First-principles data

## pyrochlore La$_2$Ti$_2$O$_7$, vanadium substituting for Ti, substituted fraction x = 1/8
HSE03 results
remark: doubtful
calculated largest eigenvalue gap in the neighborhood of the Fermi level: 2.526 eV
expt.: undoped La2Ti2O7 (P21): optical gap = 4.0 eV

## N1 V1 in F-43m, #216
PBE results
E$_f$: -0.92 eV atom⁻¹
expt.: N1 V1 (Fm-3m): formation enthalpy = -217.1 kJ/mol (298.15 K)

## Ir1 Ni2 Pt1 Si4 in Pm, #6
PBEsol results
lattice constant a: 5.278 angstrom
unit-cell edge length b: 3.470 angstrom
lattice constant c: 5.793 angstrom

## In2 S1 Se1 in R3m, #160, nanosheet, 2-layer stack
PBE+D3 results
calculated smallest direct gap: 1.226 eV

## Pb2SeTe in R-3m
HSE06@PBE results
calculated smallest direct gap: 0.955 eV
expt.: PbSe0.5Te0.5 (alloy, Fm-3m): band gap = 0.3 eV (300 K, optical gap)

## (001) c-Si surface, H-terminated 9.5 Å slab
MACE-MPA-0 (machine-learned potential) results
E$_{surf}$ with the bulk solid and H$_2$ molecules as reference states: 0.529 J m-2

## Al3 Cd1 Ga1 O8 Zn1 in P-1, #2
PBE results
E$_f$: -2.16 eV atom⁻¹

## (11-20) Ge1 Si2 surface in P3m1, #156, H-terminated 5.9 Å slab
PBEsol results
ionization energy: 4.73 eV

## Ge1 Si1 Ti2 in Pmmm, #47
LDA results
DOS within ~0.4 eV of E$_F$: 0.645 states/eV per atom

## Bi2 Ge1 Te4 in R-3m, #166, nanosheet, 2-layer stack
PBE results
ionization energy: 4.85 eV

## WTiC2 in R-3m, (11-20) surface, 4.6 Å film
PBEsol results
DOS within ~0.2 eV of E$_F$: 0.501 states/eV per atom

## O4 Ti1 Zr1 in P2/c, #13, neutral Vac$_{\mathrm{Ti}}$, 36-site supercell
r²SCAN results
total magnetization of the cell: 4 μ_B
largest single-site spin moment (m$_{max}$): 0.745 μ_B